Hf₃O₈Zr in I-42m was studied in vdW-DF-cx, where its computed smallest direct gap equals 4.390 eV.

Within GFN1-xTB (tight binding), WSSe in P-3m1 (+2% biaxial strain in the (0001) plane, other dimensions held) is found to have a computed electronic band gap of 0.31 eV. Experimentally, WSSe (P3m1) has an optical gap of 1.84 eV (film, 1 layer, photoluminescence band centre).

Within MACE-MPA-0 (machine-learned potential), Sr3Rh2O7 in I4/mmm (remark: without LO-TO splitting) is found to have a maximum zone-center phonon frequency (no LO-TO splitting) of 553 cm^-1.

O₁₅Sr₃Ti₄V₂ in P1 was studied in PBE+U, where its lattice constant a equals 3.862 Å, its unit-cell parameter b equals 8.651 Å and its c equals 9.460 Å.

Within r2SCAN meta-GGA, W3Mo5 in C2 is found to have an electronic density of states near the Fermi level (within about 0.2 eV) of 0.510 states/eV per atom.

Within GGA-PBE, zinc-blende GeSi (-2.25% biaxial strain in the (001) plane) is found to have a computed electronic band gap of 0.31 eV. In experiments on Si0.5Ge0.5 (alloy, amorphous), the optical gap is 1.45 eV (film, hydrogenated a-Si,Ge:H, about 50 at.% Ge, glow discharge, Tauc plot).

CdO₄SnZn in Imma was studied in GGA-PBEsol, where its ρ equals 6.669 g/cc, its mean nearest-neighbour (NN) spacing equals 2.055 Å, its lattice constant a equals 6.172 Å, its unit-cell parameter b equals 6.414 Å, its c equals 9.070 Å and its mean distance between the tin site and the 6 closest atoms equals 2.113 Å.

Within GGA-PBE, IrNiRu₂ in P-6m2 is found to have an in-plane ρλ product of 5.529 10⁻¹⁶ Ω m² and a ρ_0λ along c of 6.595 10⁻¹⁶ Ω m².

Bi₇Pt₄Sb in R3 was studied in GGA-PBEsol, where its lattice constant a equals 9.387 Å, its c equals 11.74 Å, its ρ equals 13.15 g/cc and its mean nearest-neighbour (NN) spacing equals 2.739 Å.

Within SCAN, C15 Ru₂Th (remark: doubtful: the average over energy may be far from the value at the Fermi level itself, and can even change the other way) is found to have an electronic density of states near the Fermi level (within about 0.2 eV) of 1.123 states/eV per atom.

Sc2InAl2N5 in R-3m was studied in GGA-PBE, where its m_h* (harmonic average over directions) equals 0.637 m₀.

An atomically thin sheet of BiI₆Sb (-2% uniaxial strain along a shortest lattice vector) was studied in GGA-PBE, where its mean nearest-neighbour (NN) spacing equals 3.064 Å, its thickness d from the bottommost to the topmost atom equals 3.633 Å, its minimum distance from I to its nearest neighbors equals 3.055 Å, its longest I bond length in the first coordination shell equals 3.119 Å and its in-plane strain perpendicular to the loading direction equals 0.691 %.

Within GGA-PBE, CdMgO₄Zn₂ in P3m1 (-1% biaxial strain in the (0001) plane) is found to have a computed electronic band gap of 0.41 eV.

Within GGA-PBE, CuP2 in P21/c is found to have a minimum distance from Cu to its nearest neighbors of 2.267 Å and a longest Cu bond length in the first coordination shell of 2.483 Å.

HfO₈TiZr₂ in I-42m was studied in rev-vdW-DF2, where its computed electronic band gap equals 3.42 eV.

MgSSeZn in P3m1 (at 3 GPa) was studied in r2SCAN meta-GGA, where its volume per atom equals 21.7 Å³ per atom.

Within rSCAN, WCrSb2 in P-6m2 (remark: not the ground state; doubtful: it relaxed to a cell whose proportions differ from the given one's by over 8%) is found to have a magnetization M of 0.99 μB/atom.

Ga2S2Te in I41md (+0.8% biaxial strain in the (001) plane) was studied in GGA-PBEsol, where its computed electronic band gap equals 2.01 eV.

Within DFT-LDA, MnSbTe₃ in C2/m is found to have a formation enthalpy of -0.01 eV per atom.

double hexagonal close-packed elemental iron was studied in DFT-LDA (remark: doubtful), where its electronic density of states near the Fermi level (within about 0.2 eV) equals 1.576 states/eV per atom and its Fermi velocity averaged over the Fermi surface equals 2.773 10⁵ m/s.

aluminium nitride in P6₃/mmc was studied in MACE-MPA-0 (machine-learned potential), where its energy relative to wurtzite equals 275.4 meV/atom.

AlTb₃ in Pm-3m (+2% uniaxial strain along [111]) was studied in GGA-PBE, where its magnetization M equals 4.47 μB/atom.

Within GGA-PBEsol, an atomically thin sheet of vanadium oxymonochloride (-1.2% biaxial strain in its plane) is found to have an electronic density of states near the Fermi level (within about 0.2 eV) of 0.852 states/eV per atom, a spin polarization P close to the Fermi level of 100 %, a highest spin moment of any atom of 1.848 Bohr magnetons, an E_strain of 3.252 meV/atom and an avg. in-plane σ_2D (tension > 0) of -1.744 N/m.

Within HSE06@PBE, InAlS3 in R3c (+3% shear strain between [11-20] and [0001]) is found to have a computed smallest direct gap of 2.434 eV.